Calculated properties

HSE06 hybrid DFT predicts that Ba₂(CN₂)Cl₂ (C2/m) has a theoretical least direct gap of 5.36 eV, a density of 3.66 g/cm³ and an energy above competing phases of -24 meV/atom. HSE06 hybrid DFT gives Zn4TeSe2S (I-42m) a theoretical least direct gap of 2.47 eV. HSE06 hybrid DFT predicts that InGa2AlO6 (Cm) has a theoretical least direct gap of 4.13 eV. HSE06 hybrid DFT predicts that SrAs₂P (C2/m) has a theoretical least direct gap of 0.07 eV and a theoretical band gap with spin-orbit coupling of 0.07 eV. HSE06 hybrid DFT gives NaBS₂ (R3̄c) a theoretical least direct gap of 3.49 eV. HSE06 hybrid DFT gives Tl₃GeTe₃ (P1̄) a theoretical least direct gap of 1.05 eV. HSE06 hybrid DFT predicts that the sodium platinum sulfide Na₂PtS₃ (C2/m) has a theoretical least direct gap of 2.33 eV and a theoretical band gap with spin-orbit coupling of 2.10 eV. r2SCAN+U+rVV10 predicts that the lutetium tungsten oxide LuWO₄ (P2/c) has a theoretical least direct gap of 1.58 eV. HSE06 hybrid DFT predicts that Sc₂Si₂O₇ (P2₁/c) has a theoretical least direct gap of 6.69 eV. HSE06 hybrid DFT predicts that the silver mercury indium selenide AgHg₂InSe₄ (I4̄2m) has a theoretical least direct gap of 0.36 eV and a theoretical band gap with spin-orbit coupling of 0.27 eV. HSE06 hybrid DFT predicts that the hafnium tin oxide HfSnO₄ (Cmmm) has a theoretical least direct gap of 4.17 eV and a theoretical band gap with spin-orbit coupling of 4.18 eV. HSE06 hybrid DFT predicts that CuPt-ordered GaAlAs2 (R3m) has a theoretical least direct gap of 1.69 eV, a density of 4.46 g/cm³ and an energy above competing phases of 3 meV/atom. HSE06 hybrid DFT gives K2Zn2O3 (P21/c) a theoretical least direct gap of 3.15 eV. HSE06 hybrid DFT gives the lutetium titanium tantalum oxide LuTiTaO₆ (P2₁/c) a theoretical least direct gap of 5.27 eV, a density of 8.01 g/cm³ and an energy above competing phases of 3 meV/atom. HSE06 hybrid DFT gives the cadmium indium aluminum oxide Cd₃InAlO₆ (R3m) a theoretical least direct gap of 1.59 eV and a theoretical band gap with spin-orbit coupling of 1.46 eV. HSE06 hybrid DFT predicts that the cesium sodium fluoride CsNaF₂ (P4/nmm) has a theoretical least direct gap of 8.08 eV. HSE06 hybrid DFT gives the barium zirconium oxide Ba₄Zr₃O₁₀ (I4/mmm) a theoretical least direct gap of 4.90 eV and a theoretical band gap with spin-orbit coupling of 4.71 eV. HSE06 hybrid DFT predicts that the silver vanadium oxide Ag₃VO₄ (C2/c) has a theoretical least direct gap of 2.45 eV. HSE06 hybrid DFT gives the scandium indium sulfide Sc₃InS₆ (R3) a theoretical least direct gap of 2.85 eV, a density of 3.43 g/cm³ and an energy above competing phases of 49 meV/atom. Measurements on Ag2GeS3 (Cmc21) find a smallest direct gap of 2.13 eV (powder, UV-vis diffuse reflectance). HSE06 hybrid DFT predicts that Ag₂GeS₃ (P2₁/c) has a theoretical least direct gap of 2.23 eV. HSE06 hybrid DFT predicts that SnGe₂O₆ (C2/c) has a theoretical least direct gap of 4.33 eV and a theoretical band gap with spin-orbit coupling of 4.22 eV. HSE06 hybrid DFT predicts that Be₄Te₃Se (I4̄2m) has a theoretical least direct gap of 2.74 eV. HSE06 hybrid DFT predicts that TlHgO (C2/m) has a theoretical least direct gap of 2.04 eV, a theoretical band gap with spin-orbit coupling of 1.54 eV, a density of 8.85 g/cm³ and an energy above competing phases of 15 meV/atom. HSE06 hybrid DFT predicts that CuInGeSe₄ (I4̄) has a theoretical least direct gap of 1.74 eV.